Computed values

According to r²SCAN+rVV10, HoMgPS [P3m1] (NM calculation) has a density of 4.58 g/cm3. According to r²SCAN+rVV10, a (0001) slab of Cs$_2$S [P6$_3$/mmc] has a specific surface energy of 0.1 J/m². According to DFT-r2SCAN, SrGa2Si2 [Pnma] (no spin) has a cell volume per atom of 22 Å³/atom. At the DFT-HSE06 level, Ca3MgTcO6 [R-3c] shows a calculated band gap of 3.3 eV. At the r²SCAN+rVV10 level, Cu2Se3 [Pnnm] shows a ΔE$_f$ of -0.1 eV atom⁻¹. According to DFT-PBEsol, a (11$\bar{2}$1) slab of BaCoPd$_4$ [P$\bar{6}$m2] has an electron work function of 3.9 eV. According to DFT-r2SCAN, Li$_2$Hf$_2$RhPtAlSn [R3m] has a cell volume per atom of 16 Å³/atom. According to DFT-r2SCAN, Lu$_4$Zr$_2$MnCo$_9$Si$_2$ [P$\bar{3}$m1] has a density of 9.67 g/cm3, an E$_{hull}$ (compound itself excluded from the hull) of 62 meV per atom, a cohesive energy of 5.00 eV atom⁻¹ and a density of states at the Fermi level of 0.52 per eV per atom. At the DFT-r2SCAN level, Mo$_2$CoSn [Pnma] shows a magnetic moment of 0.0 μB per atom. According to DFT-HSE06, In$_2$VTe$_4$ [P$\bar{3}$m1] has a calculated band gap of 1.1 eV. According to DFT-r2SCAN, HfNbMn$_2$ [I4/mmm] has a maximum magnetic moment on an individual atom of 3.49 Bohr magnetons, a magnetization of 0.00 T and an abs((N_↑ − N_↓)/(N_↑ + N_↓)) at E$_F$ of 0.00 %. According to DFT-r2SCAN, Y$_2$RuO$_6$ [P2$_1$2$_1$2$_1$] has a cell volume per atom of 13 Å³/atom. According to r²SCAN with spin-orbit coupling, self-consistent, Ta$_4$Mn$_5$CoAl$_2$ [C2/m] has a magnetic anisotropy constant K (r²SCAN, self-consistent) of 3.72 MJ/m³ and an E$_{MCA}$ per magnetic atom (self-consistent r2SCAN+SOC) of 0.657 meV. According to DFT-r2SCAN, Co$_3$Ni$_3$Cu [P2/m] (remark: the magnetic order is undecided) has a maximum magnetic moment on an individual atom of 2.04 Bohr magnetons, a magnetization of 0.00 T, an abs((N_↑ − N_↓)/(N_↑ + N_↓)) at E$_F$ of 0.00 % and a ferromagnetic stabilization energy relative to the lowest competing magnetic order of -1 meV per magnetic atom. According to DFT-PBEsol, the (321) surface of Ca5PtSi2 [I4/mcm] has a specific surface energy of 0.8 J/m². According to r²SCAN+U, Cu$_5$FeRh$_6$O$_{13}$ [P$\bar{6}$m2] has a cell volume per atom of 12 Å³/atom. At the DFT-r2SCAN level, Ag2RhHfO5 [P63mc] shows a cell volume per atom of 12 Å³/atom. At the DFT-r2SCAN level, Ag$_2$ZnRuO$_4$ [C2/m] shows a maximum magnetic moment on an individual atom of 1.12 Bohr magnetons, a magnetization of 0.00 T and a ferromagnetic stabilization energy relative to the lowest competing magnetic order of -14 meV per magnetic atom. According to r²SCAN+rVV10, CoGaSe$_3$ [Pmn2$_1$] (NM calculation) has a density of 5.71 g/cm3 and a cohesive energy of 3.71 eV atom⁻¹. At the DFT-r2SCAN level, YGa3N4 [Pmn21] shows a ΔE$_f$ of -0.8 eV atom⁻¹. According to DFT-r2SCAN, TiMoPt$_2$ [Pmma] has a magnetic moment of 0.0 μB per atom. According to DFT-r2SCAN, Ca$_2$HfCrC$_2$N$_2$ [P6$_3$/mmc] has a ΔE$_f$ of -0.9 eV atom⁻¹. At the r²SCAN+rVV10 level, Ag$_2$MnSe$_3$S [Pmn2$_1$] shows a maximum magnetic moment on an individual atom of 4.12 Bohr magnetons, a magnetization of 0.00 T, an abs((N_↑ − N_↓)/(N_↑ + N_↓)) at E$_F$ of 0.00 % and a ferromagnetic stabilization energy relative to the lowest competing magnetic order of -187 meV per magnetic atom. At the r²SCAN+rVV10 level, SnMoO$_5$ [C2/c] shows a magnetic moment of 0.0 μB per atom. According to r²SCAN+DMFT at 600 K with a fixed double counting, paramagnetic, CrB$_2$ [Cmmm] (double counting: fixed, bands: r2scan, kelvin: 600) has a paramagnetic DMFT band gap of 0.0 eV, a largest PM-state long-lived site magnetic moment along one axis calculated with DMFT of 1.12 Bohr magnetons and a maximum root-mean-square z component of the instantaneous local moment in DMFT of 2.17 Bohr magnetons. In the lab, CrB2 (P6/mmm) shows a band gap of 0 eV (a metal, no gap). According to r²SCAN+U, Gd$_2$Mo$_2$O$_7$ [I4$_1$/a] has a bulk modulus B of 194 GPa. When Gd2Mo2O7 (Fd-3m) is measured, the bulk modulus is 151.8 GPa (powder, 295 K, synchrotron XRD in a diamond anvil cell). At the DFT-r2SCAN level, Mn$_2$IrPd$_2$Cu [P4/mmm] shows a cell volume per atom of 14 Å³/atom. According to DFT-r2SCAN, WMoN4 [P21] has a density of 9.12 g/cm3 and a cohesive energy of 5.71 eV atom⁻¹. At the r²SCAN+rVV10 level, a (001) slab of ordered Mg$_{0.5}$Hg$_{0.25}$Zn$_{0.25}$Te [I$\bar{4}$] shows a specific surface energy of 0.5 J/m². According to DFT-r2SCAN, Fe$_4$OTe$_5$ [Pmc2$_1$] has a cell volume per atom of 29 Å³/atom. At the DFT-HSE06 level, NdMnAsTe [Pmmn] (remark: 4f levels left out) shows a calculated smallest direct gap of 0.62 eV and a bandgap calculated with spin–orbit coupling (SOC) of 0.47 eV. According to DFT-r2SCAN, Cu$_5$Si$_3$ [P1] (NM calculation) has a calculated band gap of 0.0 eV.